monoclinic Ru-Al compound Ru2Al9 (P2_1/c, monoclinic) by SevenNet-0 (machine-learned potential) → volume per atom 16.4 Å3/atom
O2-lithium cobalt dioxide (P6_3mc, hexagonal), ε_biax = -0.75% in the (0001) plane by PBEsol → minimum optical phonon frequency ω_min at the Γ point (imaginary modes negative) 68.96 1/cm
WMoO6 (P4/mmm) by revPBE → volume per atom 14.1 Å3/atom
Ge2PBr, sheet by PBE → conduction-band effective mass 0.17 m_0
rhombohedral Ge1 Mn1 Se3 (R3, rhombohedral) by PBEsol (remark: not the ground state; doubtful: it includes the strain energy of another functional's geometry) → E_form -0.24 eV per atom
tetragonal lanthanum scandium tin silicide (La2Sc2SnSi) (I4mm, tetragonal) by PBEsol → E_form -0.65 eV per atom
orthorhombic ordered Nb0.75Ta0.25O2 (C222, orthorhombic), ε_biax = +2% in the (100) plane by PBEsol → volume per atom 12.0 Å3/atom
trigonal GST225, under 4.5 GPa pressure by PBE0 (remark: doubtful: the run may have ended in a false, metastable or unconverged electronic or spin state) → calculated VBM–CBM gap 0.64 eV; vs observed: Ge2Sb2Te5 (hexagonal, P-3m1) at ambient pressure: optical gap = 0.5 eV
orthorhombic Cd1 Mg1 S1 Se1 (Pmm2, orthorhombic) by r2SCAN → volume per atom 25.7 Å3/atom
β-iron monoboride, ε_biax = +0.8% in the (001) plane by r2SCAN → total magnetic moment per atom 0.93 μ_B/atom; vs observed: unstrained FeB (Pnma): saturation moment per atom = 0.56 μB (extrapolated to 0 K)
Ga5AlP6 (P3m1), +1% biaxial strain in the (0001) plane by PBE → ε_zz (z normal to the (0001) plane) -0.354 %
trigonal ordered Cd0.5Zn0.5S (P3m1, trigonal) by PBEsol → volume per atom 22.0 Å3/atom
monoclinic Ge1 Si1 W1 (Cm, monoclinic) by LDA → calculated VBM–CBM gap 0.00 eV
trigonal Mg3 S1 Se1 Te1 (P3m1, trigonal) by PBEsol → volume per atom 27.1 Å3/atom
tetragonal barium tin hafnium oxide (BaSnHf2O6) (P4/mmm, tetragonal) by LAK → volume per atom 14.5 Å3/atom
tetragonal Au-Pb compound AuPb2 (I4/mcm, tetragonal) by PBE → volume per atom 26.9 Å3/atom; vs observed: volume = 25.13 Å³/atom (diffraction)
orthorhombic lanthanum tantalum oxide (La3TaO7) (Cmmm, orthorhombic), ε_biax = -1% in the (001) plane by PBE → unit-cell edge length a 7.660 Å, b lattice parameter 11.05 Å, cell length c 3.992 Å, crystal density 6.973 g/cm³, mean nearest-neighbour (NN) spacing 2.166 Å, minimum first-shell distance around Ta 1.996 Å
hexagonal ordered PdSe0.5Te0.5 (P-6m2, hexagonal), ε_biax = -2% in the (0001) plane by r2SCAN → DOS near E_F (about ±0.2 eV) 0.521 states/eV per atom
trigonal ordered Sn0.125Si0.375Ge0.5 (P3m1, trigonal), ε_biax = -1% in the (11-20) plane by PBEsol → volume per atom 22.7 Å3/atom
rhombohedral Nb1 S1 Se1 (R3m, rhombohedral) by LDA → volume per atom 19.2 Å3/atom
monoclinic C1 Hf1 N2 Nb2 (C2/c, monoclinic) by PBEsol → E_form -1.29 eV per atom
trigonal C1 Ga1 Sn1 V1 (P3m1, trigonal) by PBE → total magnetic moment per atom 0.06 μ_B/atom
zinc-blende gallium(III) antimonide (F-43m, cubic), under 4 GPa pressure by PBE → volume per atom 27.8 Å3/atom
ordered MoS0.5Se1.5, freestanding sheet, ε = +3.2% along the shortest lattice translation, zero transverse strain by PBEsol (remark: doubtful) → CBM depth below vacuum 3.95 eV
HfWMo2N4 (P2/m), at 8 GPa by PBE → volume per atom 10.3 Å3/atom
HgPbBi2 (P3m1) by PW91 → DOS near E_F (about ±0.2 eV) 0.336 states/eV per atom
monoclinic Ag1 Ga1 Se1 Te1 (Cm, monoclinic), -2.4% uniaxial deformation along [001] by LDA → volume per atom 21.7 Å3/atom
ε-dititanium nitride (P4_2/mnm, tetragonal), ε_biax = -1% in the (001) plane by PBE → unit-cell edge length a 4.905 Å, cell length c 3.050 Å, crystal density 4.966 g/cm³, mean nearest-neighbour (NN) spacing 2.057 Å, minimum first-shell distance around Ti 2.057 Å, maximum distance from Ti to its first-shell neighbors 2.078 Å; vs observed: unstrained Ti2N (P42/mnm): density = 4.913 g/cm³ (X-ray density); unstrained Ti2N (rutile, P42/mnm): a = 4.945, c = 3.034 Å
Ag2BrI (C2/m), +2.4% shear strain between [010] and [100] by PBE+D3(BJ) → conduction-band effective mass 0.18 m_0
trigonal Hg1 Se1 Te2 Zn2 (P3m1, trigonal), ε_biax = +1.5% in the (10-10) plane by PBEsol → ΔE vs. the undeformed cell 3.080 meV per atom, average in-plane stress (tensile positive) 1.154 GPa
tetragonal Ge1 I1 Sc1 Se2 (I-4m2, tetragonal) by RPBE+SOC → E_form -0.73 eV per atom
monoclinic hafnium molybdenum nitride (HfMo2N3) (C2/m, monoclinic), ordering with C2/m symmetry, 33% of pairs unlike by PET-MAD-S 1.6 (machine-learned potential) → E_form -0.88 eV per atom